First-principles data

| Compound | Space group | System | Theory | Remark | Result | experiment |
|---|---|---|---|---|---|---|
| CsCl-type TiRu (110) | - | 6.5 Å film | revPBE | doubtful: it includes the strain energy of another functional's geometry | surface energy 2.48 J/m2 | - |
| tetragonal Pd$_2$LaGe$_2$ | #139 | neutral palladium vacancy defect, 25-atom cell, from the pure elements | r2SCAN+D3(BJ) | doubtful: it includes the strain energy of another functional's geometry | defect formation enthalpy ΔH$_f$ 1.60 eV | - |
| SnHfS$_3$Se | - | sheet | HSE | - | calculated energy gap 0.75 eV | - |
| monoclinic NiCoSi$_4$ (100) | #12 | 6.2 Å film | r²SCAN | doubtful: it includes the strain energy of another functional's geometry | surface energy 1.45 J/m2 | - |
| monoclinic MoTiHf$_2$C$_4$ (010) | #12 | 6.3 Å film | GGA-PBE | - | WF 3.66 eV | - |
| orthorhombic ordered Hf$_{0.25}$Ti$_{0.75}$Si$_2$ | #38 | neutral titanium vacancy defect (site 2 of 2), 36-atom cell | DFT-LDA | - | density of states within about 0.4 eV of the Fermi energy 0.271 states/eV per atom | - |
| orthorhombic BiZn (001) | #61 | 8.3 Å film | revPBE+D3(BJ) | - | electron affinity χ 3.82 eV | - |
| monoclinic Pb$_4$Si$_4$C$_5$Ge$_3$ | #6 | - | optB86b-vdW | - | density of states within about 0.4 eV of the Fermi energy 0.210 states/eV per atom | - |
| cubic CsCl | #221 | bromine at the chlorine position, 1 in 16 | HSE06@PBE | - | calculated largest eigenvalue gap in the neighborhood of the Fermi level 6.391 eV; calculated HOMO-LUMO energy gap ΔE$_{HL}$ 6.391 eV | undoped CsCl (Pm-3m): band gap 8.2 eV |
| orthorhombic ZrSi$_2$ (001) | #70 | 11.2 Å film | RPBE | - | density of states within about 0.2 eV of the Fermi energy 0.464 states/eV per atom | - |
| SiO$_2$ | - | (110) film, about 9 Å thick | optB88-vdW | - | electron affinity χ 4.40 eV | - |
| GaN (10$\bar{1}$0) | - | 8.3 Å film | HSE06@PBE | - | calculated energy gap 2.84 eV | bulk GaN (P63mc): band gap 3.5 eV (bulk) |
| AlScO$_3$ perovskite (001) | - | 7.5 Å film | r²SCAN | doubtful: it includes the strain energy of another functional's geometry | surface energy 1.94 J/m2 | - |
| monoclinic ordered ZnS$_{0.5}$Se$_{0.5}$ (010) | #8 | 5.8 Å film | GGA-PBEsol | - | electron affinity χ 3.53 eV | - |
| hexagonal PdCo (11$\bar{2}$0) | #187 | 4.0 Å film | GGA-PBEsol | - | net magnetic moment μ 1.14 μB per atom | - |
| monoclinic ordered MoTe$_{1.5}$S$_{0.5}$ | #8 | sheet, 1 layer | DFT-LDA | doubtful | E$_{vac}$ − E$_{VBM}$ 4.90 eV | - |
| MgO | Fm-3m | (001) surface, 8.5 Å film | HSE06@PBE | - | E$_{vac}$ − E$_{VBM}$ 6.53 eV | MgO (Fm-3m): ionisation energy 9.1 eV (UPS) |
| trigonal GeSi$_5$ (11$\bar{2}$0) | #156 | 7.8 Å film, hydrogen-capped | WC | - | calculated E$_g$^dir 1.106 eV | - |
| monoclinic Cd$_2$As$_3$I (001) | #15 | 7.8 Å film | GGA-PBEsol | - | average nearest-neighbor distance ⟨d$_{NN}$⟩ 2.594 Å; z$_{max}$ − z$_{min}$ of the slab's atomic positions 6.451 Å; shortest interatomic distance 2.422 Å | - |
| rhombohedral Mg$_6$TeSeO$_{12}$ | #148 | - | MACE-MPA-0 (machine-learned potential) | - | atomic volume 11.0 Å3/atom | - |
| hexagonal BN | #187 | sheet, 3 layers | HSE | - | calculated E$_g$^dir 5.947 eV | BN (hexagonal (layered), P63/mmc): smallest direct gap 6.42 eV (film, 300 K, photocurrent excitation spectroscopy) |
| C15 V$_2$Zr | #227 | - | vdW-DF-cx | - | density of states within about 0.4 eV of the Fermi energy 1.750 states/eV per atom | - |
| orthorhombic MnCoP$_2$ (010) | #31 | 15.3 Å film | GGA-PBEsol | doubtful | WF 4.93 eV | - |
| Mn2ZrTiO6 | R3 | neutral O interstitial, 40-atom cell | BLYP | - | calculated largest eigenvalue gap in the neighborhood of the Fermi level 0.264 eV; calculated HOMO-LUMO energy gap ΔE$_{HL}$ 0.000 eV | - |
| rhombohedral ordered In$_{0.5}$Al$_{0.5}$P$_{0.5}$As$_{0.5}$ (11$\bar{2}$0) | #160 | 10.3 Å film | GGA-PBE | - | surface energy 0.54 J/m2 | - |
| HfTiO4 | I-4m2 | (100) surface, 5.8 Å film | r²SCAN | - | E$_{vac}$ − E$_{VBM}$ 6.91 eV | - |
| hexagonal TaWTe$_4$ | #187 | scandium at the tungsten position, 11.1% Sc | rev-vdW-DF2 | - | a 3.626 Å; c 13.89 Å; doped-site bond distance d$_{avg}$, averaged over the 6 nearest neighbours 2.850 Å; ΔV$_{atom}$/V$_{atom}$ 0.620 % | - |
| orthorhombic TiGeO$_4$ | #65 | neutral germanium vacancy defect, 24-atom cell | RPBE | - | net spin magnetic moment per cell 4 Bohr magnetons; highest spin magnetic moment among all atomic sites 0.830 Bohr magnetons | - |
| SnGe3 | P3m1 | (11-20) surface, 8.4 Å film, hydrogen-capped | DFT-LDA | - | electron affinity χ 3.48 eV | - |
| tetragonal MoWC | #119 | - | GGA-PBE | without LO-TO splitting | highest Γ-point phonon frequency 742 1/cm | - |
| monoclinic PtHfS$_2$Se$_2$ | #6 | neutral platinum-on-sulfur antisite defect (next to 1 Hf and 2 Pt), 24-atom cell, from the pure elements | rev-vdW-DF2 | - | defect formation enthalpy ΔH$_f$ 1.58 eV | - |
| monoclinic SnGeS$_3$ | #14 | sheet, 2 layers | GGA-PBEsol | - | E$_{vac}$ − E$_{VBM}$ 5.44 eV | - |